Calculated properties

When a C atom occupying a N lattice site (C$_\text{N}$) (site 4 of 7) in rhombohedral Y$_3$Sc$_4$N$_7$ (space group R3m) (14.3% C substitution) is calculated with PBE, the unit-cell parameter a is 3.321 Å, the cell length c is 57.58 Å, the average bond length at the dopant site (6 nearest neighbors) is 2.431 Å and the change in cell volume per atom is 1.584 %.
When a Mo atom occupying a Ta lattice site (Mo$_\text{Ta}$) (site 2 of 2) in monoclinic ZrTa$_4$C$_5$ (space group C2/m) (1 out of 12) is calculated with r2SCAN, the unit-cell parameter a is 10.56 Å, the b is 3.179 Å, the cell length c is 7.804 Å, the average bond length at the dopant site (6 nearest neighbors) is 2.272 Å and the change in cell volume per atom is -0.281 %.
We ran r2SCAN on a Sb atom occupying a Se lattice site (Sb$_\text{Se}$) (site 2 of 4) in rhombohedral Al$_2$Se$_3$ (space group R3) (1 out of 24) and found that its unit-cell parameter a is 6.732 Å, its cell length c is 19.53 Å, its average bond length at the dopant site (4 nearest neighbors) is 2.642 Å and its change in cell volume per atom is 2.183 %.
We ran r2SCAN on Zr substituting for Nb in NbSi2 (space group P3112) (1 in 9) and found that its unit-cell parameter a is 4.812 Å, its cell length c is 6.610 Å, its average bond length at the dopant site (10 nearest neighbors) is 2.753 Å and its change in cell volume per atom is 1.413 %.
When hexagonal WMo$_3$N$_4$ (space group P$\bar{6}$m2) is calculated with PBEsol, the unit-cell parameter a is 2.833 Å and the cell length c is 11.34 Å.
We ran PBEsol on a W atom occupying a Mo lattice site (W$_\text{Mo}$) in orthorhombic TiMoSi$_4$ (space group F222) (1 out of 6) and found that its unit-cell parameter a is 4.649 Å, its b is 8.174 Å, its cell length c is 8.520 Å, its average bond length at the dopant site (10 nearest neighbors) is 2.648 Å and its change in cell volume per atom is 0.044 %.
When CdMnTi2O6 (space group Pc) is calculated with PBEsol (remark: not the ground state), the unit-cell parameter a is 5.192 Å, the b is 5.353 Å and the cell length c is 9.184 Å.
We ran PBE+D3(BJ) on rhombohedral MnBi$_2$Te$_4$ (space group R$\bar{3}$m) (remark: not the ground state) and found that its unit-cell parameter a is 4.280 Å, its cell length c is 40.42 Å, its density is 7.639 g cm⁻³, its average distance from each atom to its closest neighbor is 2.973 Å and its average layer spacing d$_{avg}$ is 13.47 Å. In experiments on MnBi2Te4 (R-3m), a = 4.324, c = 40.888 Å (295 K, X-ray powder diffraction).
When Bi substituting for Sb in Ag3Pb3AuSb (space group Pmm2) (1 in 4) is calculated with PBEsol, the unit-cell parameter a is 4.511 Å, the b is 9.166 Å, the cell length c is 4.578 Å, the average bond length at the dopant site (12 nearest neighbors) is 3.521 Å and the change in cell volume per atom is 0.231 %.
We ran PBE on monoclinic In$_3$Al$_2$As$_3$Sb$_2$ (space group Cm) and found that its unit-cell parameter a is 7.586 Å, its b is 4.380 Å and its cell length c is 18.11 Å.
When InTe-II is calculated with PBEsol, the unit-cell parameter a is 6.157 Å, the density is 6.898 g cm⁻³, the average distance from each atom to its closest neighbor is 3.079 Å and the average distance between Te and its 6 nearest neighbours is 3.079 Å. Experiment gives it a = 6.177 Å (298 K). Experiment gives InTe (tetragonal, I4/mcm) a density of 6.29 g/cm³.
When an Al atom occupying a Cd lattice site (Al$_\text{Cd}$) in wurtzite CdTe (25% Al substitution) is calculated with PBEsol, the unit-cell parameter a is 4.657 Å, the cell length c is 7.144 Å, the average bond length at the dopant site (4 nearest neighbors) is 2.728 Å and the change in cell volume per atom is -2.011 %.